optB88-vdW run on ThCr2Si2-type As2BaRu2 (space group I4/mmm, no. 139) finished: computed band gap = 0.00 eV [measured: band gap 0 eV (a metal, no gap)]
DFT-r2SCAN run on orthorhombic GeSi3W2 (space group Amm2, no. 38) finished: computed band gap = 0.00 eV
BLYP run on W2V2Se3Te5 (space group P3m1), on the lattice of W2Mo2Se3Te5 finished: computed band gap = 0.00 eV
DFT-HSE06 run on tetragonal O8Pb3Sn5 (space group P4mm, no. 99) finished: computed band gap = 0.38 eV
DFT-r2SCAN run on cubic CoCuNiRu (space group F-43m, no. 216) finished: computed band gap = 0.00 eV
PBE0@PBE run on Ge3N4 (space group I-43d), at 4 GPa finished: computed band gap = 4.32 eV
DFT-HSE06 run on Sc2Ge2Te5 (space group P-3m1) finished: computed band gap = 1.02 eV
DFT-PBEsol run on As2S3, nanosheet, uniaxial ΔL/L_0 = -2% along the in-plane direction orthogonal to a shortest lattice vector finished: computed band gap = 1.93 eV
HSE06@PBE run on trigonal SSeZn2 (space group P3m1, no. 156) finished: computed band gap = 2.51 eV
rev-vdW-DF2 run on PbSnSSe (space group Amm2), +1.6% uniaxial strain along [100] finished: computed band gap = 0.70 eV
DFT-HSE06 run on rhombohedral Ga2MnO6Pb (space group R-3, no. 148), at a pressure of 3 GPa finished: computed band gap = 1.67 eV
rVV10 run on In2ClI (space group Amm2), +3.6% biaxial strain in the (001) plane, other dimensions held finished: computed band gap = 1.24 eV
LAK run on LaBiAl2O6 (space group P4/nbm) finished: computed band gap = 3.61 eV
HSE06@PBE run on MgZn2O3 (space group R3), +2.4% biaxial strain in the (0001) plane finished: computed band gap = 3.24 eV [measured: MgZn2O3 (alloy, P63mc): band gap 3.99 eV (film, optical transmission)]
DFT-PBEsol run on Na6SbBi (space group P-6m2) (remark: doubtful: the gap is so narrow that the bands may be crossed or inverted) finished: computed band gap = 0.05 eV
mBJ run on Si3Ge2C3 (space group Cmm2), +1.5% biaxial strain in the (001) plane finished: computed band gap = 0.31 eV
HSE06@PBE run on MgZnO2 (space group R3m) finished: computed band gap = 3.46 eV [measured: Mg0.5Zn0.5O (alloy): band gap 4.5 eV (film)]
DFT (LDA) run on AgS (space group C2/c), -0.8% biaxial strain in the (001) plane finished: computed band gap = 0.00 eV
r²SCAN+SOC run on cubic Br6Cs2CuY (space group Fm-3m, no. 225) finished: computed band gap = 2.59 eV
SCAN run on cubic Cu6FeGeS8 (space group F-43m, no. 216) finished: computed band gap = 0.00 eV
PBE0 run on In2AlSb3 (space group P3m1), -1% uniaxial strain along [11-20] finished: computed band gap = 1.72 eV
rev-vdW-DF2 run on orthorhombic Te8WZr3 (space group Imm2, no. 44) finished: computed band gap = 0.00 eV
PW91 run on HfS2, sheet finished: computed band gap = 1.31 eV
DFT-PBEsol run on CdCl4Ni, nanosheet finished: computed band gap = 1.19 eV